Relaxed structures from a DFT study of C on N's site in AlN (P63mc); C relaxed off the site, like an interstitial beside a vacancy

They can include metastable forms, forms that only their symmetry keeps from distorting, and reference structures, such as a clean host or a free molecule. Many lattices were held, and may come from another functional.

A supercell with the defect (36 Al, 1 C and 35 N atoms, charge +5), relaxed in r2SCAN:
72
Lattice="9.3154 0 0 4.6577 8.0673 0 0 0 9.952" pbc="T T T"
Al 6.227 1.799 0.013
Al 4.664 4.478 0.01
Al 7.765 4.463 0.013
Al 10.881 4.492 0.002
Al 9.328 7.163 0
Al 12.417 7.154 0.002
Al 1.729 0.794 1.529
N 3.164 1.836 1.806
N 6.202 7.098 1.806
N 6.213 1.797 1.918
N 4.656 4.483 1.907
N 7.76 4.476 1.918
N 10.872 4.459 1.908
N 9.312 7.173 1.905
N 12.442 7.178 1.908
Al 4.632 0.889 2.484
Al 3.122 3.594 2.492
Al 6.195 3.593 2.504
Al 4.658 6.255 2.492
Al 7.756 6.299 2.483
Al 10.868 6.274 2.476
Al 7.469 0.729 2.645
Al 9.313 3.921 2.645
C 1.091 1.163 3.386
N 4.631 0.898 4.378
N 3.09 3.582 4.386
N 6.2 3.591 4.389
N 4.653 6.289 4.386
N 7.748 6.296 4.378
N 10.861 6.278 4.365
N 1.481 0.937 4.504
N 7.755 0.909 4.452
N 9.3 3.585 4.452
Al 6.156 1.826 5
Al 4.651 4.485 4.972
Al 7.706 4.511 5
Al 10.897 4.513 5.013
Al 12.407 7.129 5.013
Al 9.318 7.169 4.986
Al 3.267 1.9 5.08
Al 6.198 6.977 5.08
Al 9.071 1.933 5.231
N 3.108 1.796 6.924
N 6.2 1.802 6.868
N 4.662 4.479 6.854
N 7.75 4.486 6.868
N 10.878 4.501 6.877
N 6.208 7.166 6.924
N 9.32 7.168 6.87
N 12.409 7.152 6.877
N 9.314 1.793 7.108
Al 7.642 0.819 7.477
Al 1.629 0.851 7.472
Al 4.686 0.871 7.473
Al 3.113 3.633 7.469
Al 6.199 3.592 7.485
Al 9.322 3.728 7.477
Al 4.62 6.243 7.469
Al 7.799 6.263 7.472
Al 10.861 6.278 7.491
N 4.702 0.883 9.35
Al 9.269 1.819 9.271
N 3.11 3.631 9.341
N 4.62 6.247 9.341
N 7.796 6.242 9.35
N 7.741 0.87 9.372
N 6.217 3.581 9.384
N 9.327 3.616 9.372
N 10.871 6.272 9.386
N 1.563 0.89 9.558
Al 3.262 1.895 9.838
Al 6.2 6.983 9.838

A supercell with the defect (96 Al, 1 C and 95 N atoms, charge +5), relaxed in r2SCAN:
192
Lattice="12.4205 0 0 6.2102 10.7565 0 0 0 14.928" pbc="T T T"
Al 7.765 4.48 0.002
Al 1.754 0.78 1.528
N 3.18 1.836 1.801
N 7.762 9.772 1.801
N 6.202 1.802 1.894
N 9.305 1.803 1.903
N 4.657 4.486 1.9
N 7.765 4.48 1.907
N 10.853 4.485 1.903
N 13.984 4.473 1.898
N 6.206 7.169 1.9
N 9.303 7.173 1.894
N 12.422 7.163 1.907
N 15.538 7.163 1.891
N 10.858 9.865 1.894
N 13.98 9.862 1.907
N 17.091 9.854 1.898
Al 4.682 0.89 2.481
Al 7.706 0.893 2.486
Al 3.13 3.6 2.49
Al 6.21 3.594 2.489
Al 9.295 3.597 2.515
Al 4.664 6.271 2.491
Al 7.755 6.271 2.489
Al 10.842 6.325 2.486
Al 13.998 6.319 2.491
Al 6.21 8.935 2.49
Al 9.333 8.946 2.481
Al 15.499 8.92 2.491
Al 12.419 8.965 2.489
Al 10.522 0.702 2.637
Al 12.416 3.982 2.637
C 1.097 1.159 3.373
N 4.638 0.899 4.381
N 7.752 0.895 4.381
N 10.834 0.902 4.425
N 3.091 3.583 4.39
N 6.2 3.586 4.389
N 9.311 3.588 4.409
N 12.399 3.613 4.425
N 4.647 6.281 4.385
N 7.758 6.285 4.389
N 10.865 6.286 4.381
N 13.967 6.266 4.385
N 6.206 8.978 4.39
N 9.304 8.98 4.381
N 12.411 8.97 4.384
N 15.531 8.974 4.385
N 1.516 0.918 4.474
Al 6.218 1.801 4.99
Al 9.232 1.82 5.038
Al 4.67 4.506 4.989
Al 7.742 4.494 4.991
Al 10.803 4.54 5.038
Al 14 4.51 5.048
Al 6.195 7.148 4.989
Al 9.312 7.16 4.99
Al 12.419 7.182 4.99
Al 15.521 7.173 4.991
Al 17.067 9.823 5.048
Al 10.872 9.858 5
Al 13.963 9.855 4.99
Al 3.288 1.903 5.103
Al 7.758 9.646 5.103
Al 12.15 1.949 5.155
N 3.091 1.791 6.925
N 6.2 1.791 6.877
N 9.317 1.792 6.909
N 12.408 1.799 6.949
N 4.646 4.479 6.878
N 7.758 4.484 6.878
N 10.869 4.48 6.909
N 13.965 4.478 6.919
N 6.206 7.181 6.878
N 9.311 7.18 6.877
N 12.416 7.172 6.876
N 15.52 7.173 6.876
N 7.756 9.872 6.925
N 10.86 9.864 6.887
N 13.97 9.862 6.876
N 17.077 9.868 6.919
Al 4.674 0.884 7.511
Al 7.748 0.888 7.488
Al 3.11 3.608 7.521
Al 6.208 3.589 7.477
Al 9.298 3.595 7.499
Al 4.651 6.278 7.476
Al 7.759 6.275 7.477
Al 10.868 6.292 7.488
Al 13.969 6.294 7.487
Al 6.193 8.949 7.521
Al 9.334 8.956 7.511
Al 12.423 8.962 7.477
Al 15.507 8.958 7.487
Al 1.549 0.899 7.55
Al 10.839 0.884 7.555
Al 12.417 3.617 7.555
N 4.659 0.897 9.392
N 7.762 0.893 9.373
N 10.876 0.902 9.447
N 3.109 3.586 9.4
N 6.213 3.586 9.365
N 9.313 3.588 9.382
N 12.42 3.576 9.447
N 4.655 6.277 9.364
N 7.764 6.273 9.365
N 10.871 6.278 9.373
N 13.972 6.281 9.373
N 6.212 8.961 9.4
N 9.316 8.963 9.392
N 12.423 8.963 9.368
N 15.52 8.963 9.373
N 1.545 0.901 9.459
Al 3.131 1.804 9.98
Al 6.221 1.801 9.961
Al 9.29 1.804 9.969
Al 12.414 1.797 10.026
Al 4.675 4.491 9.959
Al 7.757 4.485 9.964
Al 10.845 4.498 9.969
Al 13.988 4.506 9.966
Al 6.211 7.151 9.959
Al 9.313 7.158 9.961
Al 12.421 7.176 9.965
Al 15.527 7.17 9.961
Al 7.766 9.832 9.98
Al 17.064 9.835 9.966
Al 10.881 9.852 9.963
Al 13.969 9.858 9.965
N 4.675 4.486 11.849
N 6.215 7.153 11.849
N 3.132 1.801 11.903
N 6.224 1.8 11.853
N 9.297 1.801 11.86
N 7.765 4.48 11.861
N 10.851 4.492 11.86
N 13.992 4.505 11.854
N 9.315 7.154 11.853
N 12.421 7.168 11.864
N 15.531 7.167 11.859
N 7.769 9.832 11.903
N 17.067 9.831 11.854
N 10.879 9.853 11.854
N 13.975 9.86 11.864
N 12.437 1.782 12.093
Al 1.641 0.846 12.345
Al 10.764 0.83 12.398
Al 4.71 0.879 12.418
Al 7.753 0.892 12.446
Al 3.128 3.629 12.416
Al 6.219 3.59 12.442
Al 9.304 3.592 12.449
Al 12.426 3.708 12.398
Al 4.662 6.272 12.437
Al 7.764 6.265 12.442
Al 10.867 6.286 12.446
Al 13.981 6.299 12.446
Al 6.184 8.922 12.416
Al 9.357 8.927 12.418
Al 15.509 8.945 12.446
Al 12.431 8.957 12.445
Al 12.39 1.81 14.181
N 4.706 0.88 14.311
N 10.846 0.872 14.331
N 3.117 3.64 14.31
N 6.215 3.585 14.347
N 12.431 3.617 14.331
N 4.657 6.276 14.337
N 7.766 6.272 14.347
N 13.975 6.278 14.349
N 6.17 8.927 14.31
N 9.354 8.931 14.311
N 12.431 8.959 14.348
N 15.524 8.961 14.349
N 7.779 0.893 14.35
N 9.325 3.58 14.354
N 10.879 6.264 14.35
N 1.568 0.888 14.555
Al 3.267 1.895 14.795
Al 7.755 9.669 14.795
Al 6.242 1.798 14.919
Al 9.311 1.798 14.917
Al 4.682 4.507 14.925
Al 10.861 4.483 14.917
Al 13.985 4.501 14.909
Al 6.201 7.137 14.925
Al 9.326 7.141 14.919
Al 12.425 7.171 14.924
Al 15.531 7.168 14.914
Al 10.889 9.848 14.914
Al 17.068 9.84 14.909
Al 13.975 9.856 14.924

A supercell with the defect (36 Al, 1 C and 35 N atoms, charge +5), relaxed in HSE06 with r2SCAN's correction to the forces for the k-mesh:
72
Lattice="9.3133 0 0 4.6567 8.0656 0 0 0 9.9491" pbc="T T T"
Al 6.226 1.8 0.017
Al 4.663 4.478 0.016
Al 7.764 4.463 0.017
Al 10.879 4.492 0.006
Al 9.326 7.162 0.005
Al 12.415 7.153 0.006
Al 1.738 0.788 1.533
N 3.16 1.834 1.808
N 6.198 7.094 1.807
N 6.209 1.796 1.922
N 4.652 4.48 1.912
N 7.756 4.473 1.922
N 10.866 4.456 1.913
N 9.307 7.169 1.91
N 12.437 7.176 1.913
Al 4.628 0.892 2.484
Al 3.121 3.592 2.494
Al 6.194 3.593 2.508
Al 4.659 6.254 2.494
Al 7.751 6.299 2.484
Al 10.867 6.272 2.478
Al 7.457 0.725 2.652
Al 9.31 3.933 2.652
C 1.087 1.158 3.408
N 4.634 0.901 4.38
N 3.092 3.583 4.389
N 6.202 3.593 4.393
N 4.655 6.29 4.389
N 7.749 6.296 4.38
N 10.862 6.279 4.367
N 1.487 0.937 4.51
N 7.755 0.912 4.454
N 9.301 3.587 4.454
Al 6.155 1.826 5.003
Al 4.65 4.485 4.973
Al 7.706 4.512 5.003
Al 10.895 4.513 5.017
Al 12.405 7.128 5.016
Al 9.317 7.168 4.988
Al 3.281 1.908 5.091
Al 6.198 6.959 5.091
Al 9.047 1.946 5.244
N 3.107 1.794 6.929
N 6.198 1.8 6.87
N 4.66 4.476 6.855
N 7.747 4.482 6.87
N 10.874 4.498 6.879
N 12.404 7.148 6.879
N 6.205 7.161 6.929
N 9.316 7.165 6.871
N 9.31 1.791 7.11
Al 7.639 0.817 7.482
Al 1.63 0.851 7.472
Al 4.687 0.87 7.477
Al 3.113 3.634 7.473
Al 6.198 3.591 7.487
Al 9.321 3.729 7.482
Al 4.618 6.241 7.473
Al 7.799 6.261 7.476
Al 10.859 6.277 7.494
Al 9.268 1.818 9.274
N 3.112 3.634 9.343
N 4.62 6.248 9.343
N 4.705 0.884 9.351
N 7.743 0.873 9.375
N 6.218 3.583 9.385
N 9.328 3.616 9.375
N 7.799 6.242 9.351
N 10.871 6.274 9.388
N 1.565 0.892 9.56
Al 3.265 1.897 9.841
Al 6.199 6.978 9.84

A supercell with the defect (36 Al, 1 C and 35 N atoms, charge +5), relaxed in PBEsol with r2SCAN's correction to the forces for the k-mesh:
72
Lattice="9.3391 0 0 4.6695 8.0879 0 0 0 9.9644" pbc="T T T"
Al 6.242 1.805 0.018
Al 4.676 4.49 0.015
Al 7.784 4.476 0.018
Al 10.91 4.505 0.007
Al 9.352 7.182 0.005
Al 12.449 7.171 0.006
Al 1.726 0.8 1.542
N 3.169 1.84 1.815
N 6.214 7.113 1.815
N 6.227 1.801 1.926
N 4.665 4.492 1.915
N 7.777 4.484 1.926
N 10.9 4.467 1.916
N 9.334 7.188 1.912
N 12.473 7.192 1.915
Al 4.646 0.89 2.491
Al 3.131 3.603 2.5
Al 6.211 3.603 2.511
Al 4.671 6.271 2.5
Al 7.777 6.314 2.49
Al 10.895 6.29 2.483
Al 7.505 0.738 2.649
Al 9.338 3.914 2.648
C 1.068 1.18 3.395
N 4.645 0.901 4.388
N 3.1 3.593 4.397
N 6.219 3.603 4.399
N 4.668 6.308 4.397
N 7.772 6.317 4.388
N 10.892 6.297 4.374
N 1.484 0.945 4.513
N 7.779 0.913 4.466
N 9.328 3.596 4.465
Al 6.172 1.831 5.008
Al 4.664 4.497 4.981
Al 7.726 4.524 5.007
Al 10.925 4.526 5.021
Al 12.439 7.148 5.021
Al 9.343 7.187 4.995
Al 3.272 1.903 5.092
Al 6.215 7 5.091
Al 9.091 1.94 5.252
N 3.114 1.798 6.943
N 6.214 1.806 6.881
N 4.673 4.487 6.867
N 7.766 4.494 6.881
N 10.904 4.51 6.89
N 6.222 7.182 6.942
N 9.342 7.183 6.883
N 12.439 7.167 6.89
N 9.336 1.795 7.131
Al 7.662 0.82 7.492
Al 1.633 0.853 7.492
Al 4.699 0.872 7.485
Al 3.122 3.643 7.481
Al 6.215 3.6 7.497
Al 9.346 3.738 7.492
Al 4.632 6.258 7.481
Al 7.82 6.278 7.485
Al 10.889 6.294 7.505
Al 9.293 1.825 9.299
N 4.719 0.886 9.367
N 7.763 0.874 9.394
N 3.12 3.646 9.358
N 6.236 3.593 9.401
N 9.354 3.63 9.394
N 4.633 6.265 9.358
N 7.821 6.26 9.367
N 10.901 6.291 9.403
N 1.572 0.894 9.574
Al 3.271 1.9 9.852
Al 6.217 7.002 9.852
